DFT results

Q: What does LDA give for AuCuSn2 in P-6m2?
A: The DOS within ~0.2 eV of EF is 0.361 states/eV per atom.

Q: What does PET-OMat-S (machine-learned potential) give for tetragonal lithium thiophosphate in I-42m (+1% strain applied along the [110] axis)?
A: The softest optical mode frequency at q = 0 (negative if unstable) is 98.44 cm^-1.

Q: What does HSE06 give for Sr3ZrRuO7 in I4mm (at 4 GPa)?
A: The highest spin moment of any atom is 1.210 μ_B.

Q: What does HSE06@PBE give for CsCl-type cesium iodide?
A: The computed lowest direct bandgap is 4.681 eV.
When it is measured, the band gap is 6.2 eV.